Crystal  Symmetry  System  Theory  Remark  Calculated energy gap [eV]  lab value
O3-LiVO2  -  -  MS2  -  0.93  -
pyrite FeS2  Pa-3  on the r2SCAN structure  HISS  -  3.01  -
monoclinic B3 Cd4 O10 Y1  Cm, monoclinic  -  r²SCANh  -  3.55  -
LiOH  P4/nmm  -  PBE0  -  6.58  -
rock-salt TmAs  Fm-3m  on the r2SCAN structure  HLE17  4f levels left out  0.00  -
monoclinic Ba1 Ga2 O8 Si2  C2/c, monoclinic  -  PBE  -  4.02  -
orthorhombic strontium azide  Fddd, orthorhombic  -  PBE0  -  5.75  -
delafossite cuprous ferrite  R-3m, rhombohedral  -  RPBE  -  0.31  optical gap 1.47 eV (at an unstated temperature)
mixed-valence perovskite CsAuI3  -  -  B3LYP  -  1.97  band gap 1.31 eV (mixed-valence double perovskite, direct)
Pb2O3  P21/c  -  HSEsol  -  2.09  -
α-manganese molybdate  C2/m, monoclinic  -  LAK  -  2.14  -
wurtzite GaN  P63mc  on the r2SCAN structure  HSE06  -  3.19  band gap 3.5 eV (wurtzite)
black orthorhombic cesium lead iodide  -  -  r²SCANh  -  2.53  -
cubic lithium fluoride  Fm-3m, cubic  -  PBE+D3  -  9.27  band gap 13.6 eV (NaCl structure)
pyrite-type zinc disulfide  -  -  PBE0  -  3.20  band gap 2.7 eV
monoclinic Cs1 S2 Sb1  P2_1/c, monoclinic  on the r2SCAN+rVV10 structure  mTASK  -  2.96  -